DFT results

D019 Mn3Ge, +1.6% biaxial strain in the (0001) plane
functional: DFT-r2SCAN
net moment: 2.69 μB/atom
measured: unstrained Mn3Ge (D0_22, I4/mmm): saturation moment per atom = 0.23 μB (298 K, composition Mn3.4Ge)

monoclinic CaY2S3O [Cm]
functional: DFT-PBEsol
volume: 22.2 Å³/atom

orthorhombic SnGe5 [Imm2]
functional: DFT-PBEsol
lowest optical phonon at the zone centre (negative if imaginary): 58.97 cm⁻¹

ilmenite nickel titanate [R-3]
functional: DFT-r2SCAN
remark: not the ground state
volume: 10.0 Å³/atom
measured: volume = 10.11 Å³/atom (diffraction)

Ta2Ti2CN [P-3m1]
functional: WC
volume: 12.9 Å³/atom

rock-salt cesium bromide
functional: DFT (LDA)
remark: without LO-TO splitting
top optical phonon: 84 cm-1
measured: CsBr (Pm-3m): highest zone-centre phonon = 76.39 cm⁻¹ (measured phonon dispersion)

rhombohedral Sr3LaY3O9 [R3], on the lattice of Ba3LaY3O9
functional: DFT-r2SCAN
static permittivity: 25.6

trigonal CV2 [P-3m1], +2% uniaxial strain along [0001]
functional: SCAN
density of states within about 0.2 eV of the Fermi level: 0.413 states/eV per atom
mean Fermi velocity: 2.250 10⁵ m/s
energy relative to the unstrained cell: 4.905 meV/atom
uniaxial stress, positive in tension: 8.189 GPa